## Ti2PdCoSi4 (Pm)
GGA-PBEsol results
average volume per atom: 14.3 A^3/atom

## Ag2YTe2F (Cmmm)
GGA-PBEsol results
average volume per atom: 25.1 A^3/atom

## TaTiN2 (P-6m2)
GGA-PBE results
average volume per atom: 10.4 A^3/atom

## WZ AlAs
MACE-MPA-0 (machine-learned potential) results
average volume per atom: 23.5 A^3/atom
experiment: AlAs (F-43m): volume = 22.67 Å³/atom (diffraction)

## cubic pyrochlore Y2Ge2O7, under uniaxial strain of -1.2% in the [111] direction
PET-MAD-S 1.6 (machine-learned potential) results
average volume per atom: 11.0 A^3/atom
experiment: unstrained Y2Ge2O7 (P41212): volume = 13.02 Å³/atom (diffraction)

## As2Te2Se (R3m)
SevenNet-l3i5+D3(BJ) (machine-learned potential) results
average volume per atom: 24.7 A^3/atom

## InGa4N5 (Imm2)
SevenNet-l3i5 (machine-learned potential) results
average volume per atom: 12.6 A^3/atom

## 4H-Cu (P63/mmc)
GFN1-xTB (tight binding) results
average volume per atom: 14.0 A^3/atom
experiment: Cu (Fm-3m): volume = 11.60 Å³/atom (diffraction)

## WMoS4 (P-6m2), +1.5% biaxial strain parallel to (0001)
GFN1-xTB (tight binding) results
remark: doubtful: it relaxed to a cell whose proportions differ from the given one's by over 8%
average volume per atom: 17.7 A^3/atom

## Re2AgGa (P4/mmm)
PET-OMat-S (machine-learned potential) results
average volume per atom: 15.3 A^3/atom

## SiO2 (Imma), -0.8% biaxial strain parallel to (100)
non-SCC DFTB (tight binding) results
average volume per atom: 17.7 A^3/atom
experiment: unstrained SiO2 (P3221): volume = 12.57 Å³/atom (diffraction)

## Al2TeSe (R3m)
RPBE+D3 results
average volume per atom: 28.6 A^3/atom

## FeCoPd2 (Fm-3m)
GGA-PBEsol results
average volume per atom: 13.1 A^3/atom

## Ca2ScTe3F (I4mm), at 3 gigapascals
SevenNet-l3i5 (machine-learned potential) results
average volume per atom: 29.5 A^3/atom

## HfAu (Pm-3m)
GGA-PBEsol results
average volume per atom: 19.0 A^3/atom

## GeSiO4 (C2)
rigid-ion Morse (force field) results
average volume per atom: 17.6 A^3/atom

## Li2GeMoO6 (R-3)
GGA-PBEsol results
average volume per atom: 9.5 A^3/atom

## wurtzite ZnS
GGA-PBE results
average volume per atom: 20.1 A^3/atom
experiment: volume = 19.81 Å³/atom (diffraction)

## NbTaN2 (P-6m2), P-6m2 order with 62% unlike pairs
GGA-PBEsol results
average volume per atom: 10.6 A^3/atom

## SnGe2SiO8 (Immm), +4.5% uniaxial strain along [001]
rigid-ion Morse (force field) results
average volume per atom: 10.1 A^3/atom

## H4ScNF4 (I4/mcm)
PBE+D3(BJ) results
average volume per atom: 10.2 A^3/atom
experiment: H4ScNF4 (Pnma): volume = 10.73 Å³/atom (93 K, diffraction)

## YLuO3 (P3m1)
PET-OMAD-S (machine-learned potential) results
average volume per atom: 12.9 A^3/atom

## NbW3C2N2 (Pmm2)
GGA-PBEsol results
average volume per atom: 10.3 A^3/atom

## Sn7C (P3m1)
PET-MAD-S 1.6 (machine-learned potential) results
average volume per atom: 30.4 A^3/atom